HSE06 hybrid DFT gives tetragonal sodium zinc tin telluride Na2ZnSnTe4 (I-4) a length of lattice vector a of 7.157 Å, a c of 11.35 Å, a calculated density of 4.230 g cm⁻³ and a mean NN distance of 2.786 Å.

r2SCAN meta-GGA predicts that trigonal lithium hafnium chloride LiHf2Cl6 (P-31m) (at 1 GPa) has a length of lattice vector a of 5.963 Å, a c of 6.152 Å, a calculated density of 5.053 g cm⁻³, a mean NN distance of 2.491 Å, a minimum first-shell distance around Li of 2.479 Å and a longest Li bond length in the first coordination shell of 2.479 Å.

r2SCAN+rVV10 predicts that monoclinic ordered WSe0.25Te1.75 (Pm) (+1.6% uniaxial strain along [100]) has a length of lattice vector a of 6.182 Å, a b-axis length of 3.504 Å, a c of 14.12 Å, a calculated density of 9.273 g cm⁻³, a mean NN distance of 2.682 Å and a minimum first-shell distance around Te of 2.719 Å.

DFT (PBEsol) predicts that CuMoFe2Pt4 (P4/mmm) has a length of lattice vector a of 2.718 Å, a c of 14.90 Å, a calculated density of 15.86 g cm⁻³, a mean NN distance of 2.649 Å, a minimum first-shell distance around Mo of 2.718 Å and a longest Mo bond length in the first coordination shell of 2.758 Å.

HSE06 hybrid DFT predicts that orthorhombic Mg2Pb3S3Se2 (Imm2) has a length of lattice vector a of 4.019 Å, a b-axis length of 5.856 Å, a c of 20.65 Å, a calculated density of 6.318 g cm⁻³, a mean NN distance of 2.751 Å and a minimum first-shell distance around Pb of 2.813 Å.

r2SCAN meta-GGA predicts that a sheet of Nb2S3Te (+0.8% uniaxial strain along a shortest lattice vector) has a length of lattice vector a of 3.465 Å, a b-axis length of 5.936 Å, a mean NN distance of 2.526 Å, an out-of-plane distance between the outermost atoms of 3.488 Å, a minimum first-shell distance around S of 2.458 Å and a longest S bond length in the first coordination shell of 2.491 Å.

HSE06 hybrid DFT gives tetragonal PbGe4SiN8 (I-4) a length of lattice vector a of 6.881 Å, a c of 6.962 Å, a calculated density of 6.427 g cm⁻³, a mean NN distance of 1.815 Å, a minimum first-shell distance around Ge of 1.800 Å and a longest Ge bond length in the first coordination shell of 1.910 Å.

DFT (PBEsol) gives tetragonal intermetallic Cr3FeCo4 (I4/mmm) (remark: doubtful) a length of lattice vector a of 3.460 Å, a c of 13.91 Å, a calculated density of 8.927 g cm⁻³, a mean NN distance of 2.442 Å, a minimum first-shell distance around Cr of 2.440 Å and a longest Cr bond length in the first coordination shell of 2.474 Å.

r2SCAN+D3(BJ) predicts that NbSn2S2Se4 (P3m1) (-1.2% biaxial strain in the (0001) plane) has a length of lattice vector a of 3.560 Å, a c of 19.18 Å, a calculated density of 5.605 g cm⁻³, a mean NN distance of 2.642 Å, a minimum first-shell distance around Se of 2.690 Å and a longest Se bond length in the first coordination shell of 3.497 Å.

r2SCAN meta-GGA gives GaAl4P4As (I-4) a length of lattice vector a of 8.710 Å, a c of 5.508 Å, a calculated density of 2.992 g cm⁻³ and a mean NN distance of 2.376 Å.

r2SCAN meta-GGA predicts that tetragonal Ag5FCl4 (I4/mmm) (+1.2% biaxial strain in the (001) plane) has a length of lattice vector a of 9.105 Å, a c of 5.208 Å, a calculated density of 5.385 g cm⁻³, a mean NN distance of 2.535 Å, a minimum first-shell distance around F of 2.460 Å and a longest F bond length in the first coordination shell of 2.604 Å.

r2SCAN meta-GGA gives orthorhombic intermetallic ZrVW (Imma) (-1.2% uniaxial strain along [001]) a length of lattice vector a of 5.305 Å, a b-axis length of 5.354 Å, a c of 7.369 Å, a calculated density of 10.35 g cm⁻³, a mean NN distance of 2.779 Å and a minimum first-shell distance around V of 2.635 Å.

r2SCAN meta-GGA gives tetragonal barium strontium cobalt phosphide BaSrCo4P8 (P4/mmm) a length of lattice vector a of 6.577 Å, a c of 5.422 Å, a calculated density of 5.015 g cm⁻³, a mean NN distance of 2.303 Å, a minimum first-shell distance around P of 2.158 Å and a longest P bond length in the first coordination shell of 2.271 Å.

r2SCAN meta-GGA predicts that monoclinic platinum palladium silicide PtPdSi2 (P2_1/m) (-2% biaxial strain in the (100) plane) has a length of lattice vector a of 5.696 Å, a b-axis length of 3.489 Å, a c of 5.904 Å, a calculated density of 10.12 g cm⁻³, a mean NN distance of 2.425 Å and a minimum first-shell distance around Pd of 2.429 Å.

HSE06 hybrid DFT predicts that BaBiSe2F (P4/nmm) has a length of lattice vector a of 4.258 Å, a c of 14.99 Å, a calculated density of 6.395 g cm⁻³, a mean NN distance of 2.706 Å, a minimum first-shell distance around F of 2.645 Å and a longest F bond length in the first coordination shell of 2.645 Å.

r2SCAN meta-GGA predicts that monoclinic niobium vanadium nitride Nb2VN3 (Cm) has a length of lattice vector a of 12.00 Å, a b-axis length of 2.915 Å, a c of 7.416 Å, a calculated density of 7.719 g cm⁻³, a mean NN distance of 2.132 Å and a β angle of the conventional unit cell of 112.4 degrees.

r2SCAN meta-GGA gives trigonal intermetallic Nb3Co8Pt (P3m1) (at 9 GPa) a length of lattice vector a of 4.689 Å, a c of 7.709 Å, a calculated density of 10.70 g cm⁻³, a mean NN distance of 2.451 Å, a minimum first-shell distance around Pt of 2.726 Å and a longest Pt bond length in the first coordination shell of 2.847 Å.

r2SCAN meta-GGA gives rhombohedral intermetallic V4W (R-3m) (at 4.5 GPa) a length of lattice vector a of 4.250 Å, a c of 13.00 Å, a calculated density of 9.498 g cm⁻³, a mean NN distance of 2.573 Å, a minimum first-shell distance around V of 2.567 Å and a longest V bond length in the first coordination shell of 3.023 Å.

DFT (PBEsol) gives MnFe3B4 (Pmm2) a length of lattice vector a of 2.867 Å, a b-axis length of 2.940 Å, a c of 7.438 Å, a calculated density of 7.039 g cm⁻³ and a mean NN distance of 1.963 Å.

When C4H8N2OS (P21/c) is measured, a = 5.079, b = 14.342 Å (single crystal, 298 K, single-crystal X-ray diffraction, on the paper's own axes). r2SCAN+D3(BJ) predicts that monoclinic C4H8N2OS (P2_1/c) (at 4 GPa) has a length of lattice vector a of 3.667 Å, a b-axis length of 15.26 Å, a c of 9.236 Å, a calculated density of 1.752 g cm⁻³, a mean NN distance of 1.135 Å and a minimum first-shell distance around H of 1.009 Å.

r2SCAN meta-GGA predicts that C4H4As8 (P21/c) has a length of lattice vector a of 9.791 Å, a b-axis length of 6.395 Å, a c of 12.73 Å, a calculated density of 3.539 g cm⁻³, a mean NN distance of 1.626 Å and a β angle of the conventional unit cell of 129.9 degrees.

When unstrained WTe2 (Pmn21) is measured, the density is 9.4 g/cm³. r2SCAN+rVV10 predicts that hexagonal tungsten telluride WTe2 (P-6m2) (-1% biaxial strain in the (0001) plane) has a length of lattice vector a of 3.513 Å, a c of 29.17 Å, a calculated density of 9.351 g cm⁻³, a mean NN distance of 2.720 Å, a minimum first-shell distance around W of 2.720 Å and a longest W bond length in the first coordination shell of 2.721 Å.

r2SCAN meta-GGA predicts that tetragonal calcium zirconium titanium oxide Ca2ZrTiO6 (P4/mmm) has a length of lattice vector a of 4.009 Å, a c of 7.951 Å, a calculated density of 4.097 g cm⁻³ and a mean NN distance of 2.113 Å.

HSE06 hybrid DFT predicts that GaAl3P3As (Pm) has a length of lattice vector a of 6.760 Å, a b-axis length of 3.904 Å, a c of 6.761 Å, a calculated density of 3.144 g cm⁻³, a mean NN distance of 2.377 Å and a β angle of the conventional unit cell of 109.5 degrees.